Computed values

When PbZnSSe (space group P-6m2) is calculated with rev-vdW-DF2, the a is 4.033 angstrom, the length of lattice vector c is 16.69 angstrom, the density is 5.422 g/cm^3 and the mean nearest-neighbour distance is 2.528 angstrom.

When Hg2La (space group P6/mmm, No. 191) (cell parameters taken from LaGa2) is calculated with GGA-PBEsol, the mean nearest-neighbour distance is 2.744 angstrom and the avg. NN distance at the Hg site (3 neighbors) is 2.467 angstrom.

In the lab, PbSe (clausthalite, Fm-3m) shows a formation enthalpy of -0.533 eV/atom. When B2 lead selenide is calculated with rev-vdW-DF2, the formation energy per atom is -0.37 eV/atom.

When BaCr2Sb2S (space group P4/mmm) is calculated with GGA-PBEsol, the density is 6.118 g/cm^3, the mean nearest-neighbour distance is 2.652 angstrom, the a is 4.667 angstrom, the length of lattice vector c is 6.442 angstrom and the avg. NN distance at the Cr site (2 neighbors) is 2.333 angstrom.

When sodium metathioborate (space group P2_1/c, No. 14) (biaxial ε_∥ = +0.75%, (001) plane) is calculated with GGA-PBEsol, the calculated band gap E_g is 2.03 eV.

We ran GGA-PBEsol on vacancy-ordered double perovskite cesium hexabromostannate (space group Fm-3m, No. 225) and found that its G_VRH is 6.14 GPa, its Hill Young's modulus E_H is 15.54 GPa, its second-order elastic constant C11 is 16.89 GPa, its second-order elastic constant C12 is 8.15 GPa and its second-order elastic constant C44 is 7.71 GPa.

In experiments on Sb2SeTe2 (R-3m), a = 4.178, c = 29.896 Å (rhombohedral tetradymite, 300 K, hexagonal setting, powder XRD). When tetradymite-type Sb2SeTe2 (space group R-3m) is calculated with PBE+D3(BJ), the a is 4.187 angstrom, the length of lattice vector c is 29.33 angstrom, the density is 6.464 g/cm^3, the mean nearest-neighbour distance is 2.986 angstrom, the minimum first-shell distance around Se is 2.993 angstrom and the longest Se bond length in the first coordination shell is 2.993 angstrom.

We ran GGA-PBE on WMoO6 (space group P4/mmm) (at 3 GPa) and found that its V/N is 13.8 Å3/atom.

We ran WC on ordered InSe0.25S0.75 (space group Pm, No. 6) (+2.4% [001]/[010] shear strain) (remark: doubtful: the k-points may have missed a band edge, or a crossing of bands) and found that its electron effective mass m* is 0.31 m₀.

When TiZr2HfO8 (space group C222, No. 21) (-1.6% strain applied along the [001] axis) is calculated with PET-OMat-S (machine-learned potential), the lowest q = 0 optical phonon frequency ν_opt (minus sign if imaginary) is 94.91 cm-1.

When InNbS4 (space group Cmmm) (at 6 GPa) is calculated with GGA-PBE, the a is 8.270 angstrom, the b-axis lattice constant is 8.597 angstrom, the length of lattice vector c is 3.587 angstrom, the density is 4.375 g/cm^3, the mean nearest-neighbour distance is 2.428 angstrom and the minimum first-shell distance around In is 2.492 angstrom.

When RuTiSr2O6 (space group P4/mmm, No. 123) (cell parameters taken from Ba2TiRuO6) is calculated with GGA-PBE, the near-Fermi-level density of states (DOS, window half-width ≈ 0.2 eV) is 0.383 states/eV per atom and the highest spin magnetic moment among all atomic sites is 0.175 μB.

We ran GGA-PBEsol on AlGaInP3 (space group P3m1, No. 156) (+1.5% [0001]/[11-20] shear strain) and found that its strain energy is 0.555 meV per atom and its shearing stress (τ) is 0.540 GPa.

In the lab, unstrained KAg2PS4 (I-42m) shows an optical gap of 2.92 eV (at an unstated temperature, from a Tauc plot). We ran GLLB-SC on KAg2PS4 (space group I-42m) (+3% biaxial strain in the (100) plane, other dimensions held) and found that its calculated band gap E_g is 2.38 eV.

When VLiK2S4 (space group Fddd, No. 70) is calculated with HSE, the calculated band gap E_g is 2.59 eV.

Measurements on unstrained BeO (wurtzite, P63mc) find an electronic permittivity of 2.95. When alpha-beryllium oxide (+1.6% strain applied along the [0001] axis) is calculated with GGA-PBEsol, the lowest q = 0 optical phonon frequency ν_opt (minus sign if imaginary) is 319.2 cm-1 and the relative permittivity ε_r (electronic contribution, averaged over directions) is 3.130.